How well do first-principles methods describe C5H10CuO6 (P21)?

Volume
- calculated, r2SCAN+rVV10: 8.19 Å³/atom
- expt.: 8.63 Å³/atom (294 K, diffraction)